Simulation summary

crystal, space group, system, experiment, theory, remark, result
Na2Bi2O2SSe, P4mm, "+1.5% uniaxial strain along [001], other dimensions held", -, r2SCAN+D4, -, "strain energy E_s 1.256 meV per atom; σ (uniaxial, tension positive) 1.407 GPa"
Ni9GaGe2, P-3m1, -, -, DFT (PBEsol), -, mixing energy relative to Ni3Ge and Ni3Ga in the Pm-3m structure -0.774 meV per atom; Hill-averaged Poisson ratio 0.304; longitudinal wave velocity of the polycrystalline aggregate 6.059 km/s; S-wave velocity of the polycrystalline material 3.216 km/s; Debye temperature from elastic wave velocities 481.7 K
ordered In0.5Ga0.5As0.75Sb0.25, P3m1, -0.5% isotropic strain within the (0001) plane, -, DFT (r2SCAN), without LO-TO splitting, maximum zone-center phonon frequency (no LO-TO splitting) 251 cm-1
GaInBaTe4, P-42m, -, -, MACE-MPA-0 (machine-learned potential), without LO-TO splitting, maximum zone-center phonon frequency (no LO-TO splitting) 196 cm-1
AgPd2Lu, C2/m, -, -, DFT (r2SCAN), -, "near-Fermi-level density of states (DOS, window half-width ≈ 0.4 eV) 0.372 states/eV per atom"
Ta2HfC2, Immm, -, -, PET-OMAD-S (machine-learned potential), -, lowest zone-center optical phonon frequency (negative if imaginary) 140.9 cm-1
In3AlP2As2, Amm2, -, -, mTASK, -, theoretical direct band gap 1.834 eV
ZnCd2S3, P3m1, -, -, Stillinger-Weber (force field), -, average volume per atom 23.0 Å3/atom
SnMgPAs, Cc, -, -, SevenNet-0 (machine-learned potential), -, average volume per atom 26.9 Å3/atom
PbTe, P6_3/mmc, -, "PbTe (Fm-3m): volume = 33.61 Å³/atom (298 K, diffraction)", GFN1-xTB (tight binding), -, average volume per atom 30.1 Å3/atom
Co2Ru2YLaB4, C222, +1.5% axial strain in the [100] direction, -, hybrid DFT (HSE06), -, theoretical band-gap energy 0.00 eV
SnMgCuAgTe4, I-4, -1% axial strain in the [001] direction, -, MACE-MPA-0 (machine-learned potential), without LO-TO splitting, maximum zone-center phonon frequency (no LO-TO splitting) 224 cm-1
KTaF6, Fm-3m, -, -, PBEsol+D3(BJ)-ATM, doubtful, electron effective mass m* 6.95 m_0
ScAl3N4, P3m1, -, -, DFT (PBEsol), without LO-TO splitting, maximum zone-center phonon frequency (no LO-TO splitting) 795 cm-1
CsCl3, R-3m, -, -, AM05, -, hole effective mass (harmonic mean over directions) 4.831 m_0
SnCuRhMg, F-43m, -, -, r2SCAN+rVV10, -, average volume per atom 15.5 Å3/atom
ordered Ba0.25Sr0.5Ca0.25Se0.25S0.75, Pm, -, -, hybrid DFT (HSE06), doubtful: it includes the strain energy of another functional's geometry, mixing energy relative to BaSr2CaSe4 and BaSr2CaS4 in the P2/m structure 11.63 meV per atom
GaLaSe2, Pmn2_1, -, -, DFT (PBEsol), -, "lowest zone-center optical phonon frequency (negative if imaginary) 53.93 cm-1; mean clamped-ion dielectric constant 12.79; lattice thermal conductivity (κ_xx + κ_yy + κ_zz)/3 at 300 K 1.595 W/m·K; isotopically pure lattice thermal conductivity κ_pure at 300 K, averaged over x, y and z 1.601 W/m·K; mean long-wavelength refractive index 3.577"
ordered GaP0.25As0.5Sb0.25, R3m, -, -, DFT (r2SCAN), -, "lowest zone-center optical phonon frequency (negative if imaginary) 44.72 cm-1; lattice thermal conductivity (κ_xx + κ_yy + κ_zz)/3 at 300 K 23.98 W/m·K; phonon thermal conductivity κ_ph in the plane normal to c at 300 K 26.77 W/m·K; κ_ph ∥ c at 300 K 18.40 W/m·K; isotopically pure lattice thermal conductivity κ_pure at 300 K, averaged over x, y and z 24.61 W/m·K"
Na3AgBr3I, Cm, -, -, DFT (PBEsol), -, formation energy per atom -1.23 eV/atom
CdB2SiO6, R-3, -, -, DFT (PBEsol), -, single-crystal elastic constant C13 99.35 GPa; single-crystal elastic constant C33 190.3 GPa; single-crystal elastic constant C44 48.04 GPa; Hill-averaged Poisson ratio 0.297; longitudinal wave velocity of the polycrystalline aggregate 7.701 km/s; S-wave velocity of the polycrystalline material 4.137 km/s
Mn3Pt, Pm-3m, -, "ordered moment = 3 μB (for Mn, give or take 0.3, at 77 K, by neutron diffraction, on a powder)", hybrid DFT (HSE06), -, "near-Fermi-level density of states (DOS, window half-width ≈ 0.2 eV) 0.235 states/eV per atom; spin polarisation near the Fermi level -8.01 %; maximum site-projected spin moment 3.831 μ_B"
Li5AuO4, C2/m, -, -, hybrid DFT (HSE06), -, theoretical band-gap energy 3.76 eV
Cu3AsS4, P-43m, -, Cu3AsS4 (phase not stated): band gap = 1.24 eV (298 K), LDA (VWN), -, theoretical band-gap energy 0.00 eV
CuNiRhHf, Pmmm, +1.6% isotropic strain within the (001) plane, -, DFT (PBEsol), doubtful, strain energy E_s 6.424 meV per atom
ordered CsAuTe0.5Se2.5, C2, -, -, DFT (PBEsol), -, average volume per atom 31.1 Å3/atom
Ni3W, Pm-3m, -, -, revTPSS, -, net magnetization 0.46 μ_B/atom
ordered Rb0.5K0.5ScS2, P-6m2, -, -, PET-OMAD-S (machine-learned potential), -, average volume per atom 22.8 Å3/atom
Au5Ti, Cmmm, -, -, SevenNet-l3i5 (machine-learned potential), doubtful: it relaxed to a cell whose proportions differ from the given one's by over 8%, average volume per atom 17.7 Å3/atom
ordered Cd0.5Zn0.5Te, Pmm2, -1% isotropic strain within the (001) plane, -, DFT (LDA), -, theoretical band-gap energy 0.92 eV
ordered SnSe1.5S0.5, C2, -, -, DFT (r2SCAN), -, static ε_r 9.6
ordered Sn0.2Ge0.6Si0.2, Imm2, -, -, DFT (r2SCAN), -, lowest zone-center optical phonon frequency (negative if imaginary) 51.17 cm-1